- orthorhombic Hf3V5N8 in Pmm2: PET-OMat-S (machine-learned potential) volume per atom 9.8 Å³/atom
- rock-salt ZrN in Fm-3m: PBEsol volume per atom 11.8 Å³/atom; vs experimental value: volume = 11.99 Å³/atom (diffraction)
- orthorhombic CoZrN2Cl in F222, biaxial ε_∥ = +3.6%, (001) plane: PBEsol volume per atom 15.2 Å³/atom
- tetragonal La2TiRuO6 in P4/mmm: PET-OMat-S (machine-learned potential) volume per atom 12.5 Å³/atom
- rutile HfO2 in P42/mnm: MACE-MPA-0 (machine-learned potential) volume per atom 12.7 Å³/atom; vs experimental value: HfO2 (P21/c): volume = 11.53 Å³/atom (diffraction)
- cubic ordered Mg0.5Zn0.5Sc2O4 in F-43m, uniaxially strained by -1.2% along [001]: SevenNet-l3i5 (machine-learned potential) volume per atom 12.2 Å³/atom
- Au2Pb in Fd-3m, -1.6% biaxial strain in the (001) plane: PET-OMAD-S (machine-learned potential) volume per atom 20.8 Å³/atom; vs experimental value: unstrained Au2Pb (Fd-3m): volume = 20.75 Å³/atom (diffraction)
- tetragonal Zn2Cd3Sn3O8 in P4mm, at p = 2 GPa: vdW-DF-cx volume per atom 14.1 Å³/atom